Simulation summary

## GaBP2 (#160), -2% biaxial strain in the (0001) plane
PET-OMAD-S (machine-learned potential) results
V/N: 15 Å^3/atom

## Nb2CO (P-6m2)
SevenNet-0 (machine-learned potential) results
V/N: 11 Å^3/atom

## WGeSi (I4mm), -3% biaxial strain in the (001) plane
DFT (PBEsol) results
V/N: 14 Å^3/atom

## FeNiB2 (#38)
DFT (PBE) results
V/N: 8 Å^3/atom

## Cd2Zn2Se3Te (#8)
SevenNet-0 (machine-learned potential) results
V/N: 28 Å^3/atom

## SnGe2O6 (#15), +0.5% biaxial strain in the (001) plane
PET-MAD-S 1.6 (machine-learned potential) results
V/N: 13 Å^3/atom

## Zr2TiSiO8 (#119), -2% biaxial strain in the (001) plane
DFT (PBE) results
V/N: 12 Å^3/atom

## HfTi2N3 (Immm), -1.2% uniaxial strain along [100]
DFT (PBE) results
V/N: 10 Å^3/atom

## H4SnN2F2 (#12)
DFT-LDA results
V/N: 9 Å^3/atom
measured: volume = 9.46 Å³/atom (293 K, diffraction)

## TiWO5 (Pmm2)
WC results
V/N: 13 Å^3/atom

## Pb3F5Cl (#36), at 4.5 GPa
SevenNet-l3i5 (machine-learned potential) results
V/N: 17 Å^3/atom

## Sn3Ge2SiN8 (#6), -0.75% uniaxial strain along [100]
SevenNet-l3i5 (machine-learned potential) results
V/N: 14 Å^3/atom

## Na (#229)
MS2 results
V/N: 38 Å^3/atom
measured: volume = 39.49 Å³/atom (293 K, diffraction)

## Si2GeSn (#156), -3% biaxial strain in the (0001) plane
DFT (PBEsol) results
V/N: 23 Å^3/atom

## GeSb2SeTe3 (#8), -1% biaxial strain in the (010) plane
rev-vdW-DF2 results
V/N: 29 Å^3/atom

## AlB2N3 (#8), +1% uniaxial strain along [001]
PET-OMAD-S (machine-learned potential) results
V/N: 9 Å^3/atom